First-principles data

LaYO3 in P3m1, +2.4% biaxial strain in the (0001) plane / GW (G₀W₀@PBE) / theoretical smallest direct gap: 6.050 eV
TiSi<sub>2</sub>O<sub>6</sub> in C222 / DFT-PBE / theoretical smallest direct gap: 4.300 eV
AlB2N3 in R32 / DFT (LDA) / theoretical smallest direct gap: 2.176 eV
Ca<sub>2</sub>H<sub>3</sub>NO<sub>6</sub> in P-62m / TASK / theoretical smallest direct gap: 4.416 eV
indium gallium aluminum phosphide (In<sub>2</sub>Ga<sub>3</sub>AlP<sub>6</sub>) in P3m1 / PBE0 / theoretical smallest direct gap: 2.247 eV
platinum zinc oxide (Pt<sub>3</sub>ZnO<sub>6</sub>) in Cmmm, uniaxially strained by +1.5% along [100] / HSE06@PBE / theoretical smallest direct gap: 1.276 eV
lutetium pyrosilicate in C2/m, uniaxially strained by -2.4% along [100] / PBE0@PBE / theoretical smallest direct gap: 7.518 eV [observed: unstrained Lu2Si2O7 (C2/m): optical gap 7.15 eV (10 K, exciton peak in synchrotron VUV luminescence excitation)]
GeSi<sub>3</sub>O<sub>8</sub> in Immm, (001)-plane biaxial strain: +1.5% / GW (G₀W₀@PBE) / theoretical smallest direct gap: 6.135 eV
Al5GaP6 in P31m, +1.6% biaxial strain in the (0001) plane / hybrid DFT (HSE06) / theoretical smallest direct gap: 2.641 eV
BaMg2P2 in P-3m1, +2.25% biaxial strain in the (0001) plane, other dimensions held / DFT-PBEsol / theoretical smallest direct gap: 1.795 eV
Ge<sub>2</sub>Bi<sub>2</sub>Te<sub>5</sub> in Cm, (001)-plane biaxial strain: -0.8% / DFT-PBE / theoretical smallest direct gap: 0.376 eV
PbSnO2 in P4mm, -2% uniaxial strain along [001] / HSE06@PBE / theoretical smallest direct gap: 2.286 eV
anatase TiO2 in I41/amd, +2% uniaxial strain along [001], other dimensions held / GFN1-xTB (tight binding) / theoretical smallest direct gap: 1.792 eV [observed: unstrained TiO2 (anatase, I41/amd): smallest direct gap 3.5 eV]
B<sub>3</sub>NP<sub>2</sub> in Imm2, (100)-plane biaxial strain: +3% / GW (G₀W₀@PBE) / theoretical smallest direct gap: 1.627 eV
PbSiO4 in P21 / PBE0 / theoretical smallest direct gap: 3.198 eV
indium aluminum nitride (InAl<sub>3</sub>N<sub>4</sub>) in Cm / HSE06@PBE / theoretical smallest direct gap: 3.483 eV